| Compound | Symmetry | Case | Functional | Result | experiment |
|---|---|---|---|---|---|
| yttrium platinum borocarbide | I4/mmm, No. 139 | - | DFT-r2SCAN | net spin moment 0.0 μB per atom | - |
| Ba3P4O13 | P-1 | - | DFT-PBE | mean atomic volume 17 Å³ per atom | - |
| CuInGeS$_4$ | I-4, No. 82 | - | r2SCAN+rVV10 | mean atomic volume 22 Å³ per atom | - |
| VS | Pmmn | - | r2SCAN+rVV10 | net spin moment 0.0 μB per atom | - |
| thallium nickelate | R3, No. 146 | - | r2SCAN+U+rVV10 | maximum atomic magnetic moment μ$_{max}$ 1.51 μB; μ$_{0M}$ 0.22 T; energy of the lowest non-ferromagnetic order relative to the ferromagnetic state 21.4 meV per magnetic atom | - |
| Li$_4$CuAlSe$_4$ | P2$_1$, No. 4 | - | r2SCAN+rVV10 | theoretical density 3.90 g/cm^3; E$_{compound}$ − E$_{competing}$ phases 20 meV/atom; cohesive energy of the solid 3.66 eV/atom | - |
| UTa$_4$Si$_3$ | I4/mcm, No. 140 | - | DFT-PBE | E$_{form}$ -0.2 eV/atom | - |
| Lu$_7$Pt$_{10}$ | Cmce, No. 64 | no spin | DFT-r2SCAN | E$_{form}$ -1.3 eV/atom | - |
| CsVO$_2$F$_2$ | Amm2, No. 38 | - | DFT-r2SCAN | theoretical density 4.39 g/cm^3; E$_{compound}$ − E$_{competing}$ phases 14 meV/atom; cohesive energy of the solid 4.98 eV/atom | - |
| MgPd5P | P4/mmm | - | DFT-r2SCAN | net spin moment 0.0 μB per atom | - |
| tantalum mononitride | P-62m, No. 189 | - | DFT-PBE | mean atomic volume 12 Å³ per atom | volume 11.34 Å³/atom (diffraction) |
| K3(CO3)F | R-3c | - | PBE0 | E$_{form}$ -2.1 eV/atom | - |
| NaGe$_2$Cl$_5$ | C2, No. 5 | - | rev-vdW-DF2 | theoretical density 2.80 g/cm^3; E$_{compound}$ − E$_{competing}$ phases 9 meV/atom | - |
| BaCaAlF7 | C2/m | - | DFT-r2SCAN | net spin moment 0.0 μB per atom | - |
| delafossite YCuO$_2$ | R-3m, No. 166 | - | DFT-HSE06 | computed E$_g$ 3.9 eV | YCuO2 (phase not stated): optical gap 3.5 eV |
| Na₂UF₆ | #162 | - | r2SCAN+U | theoretical density 4.84 g/cm^3; E$_{compound}$ − E$_{competing}$ phases 50 meV/atom | Na2UF6 (α, cubic fluorite, Fm-3m): density 5.08 g/cm³ (X-ray diffraction) |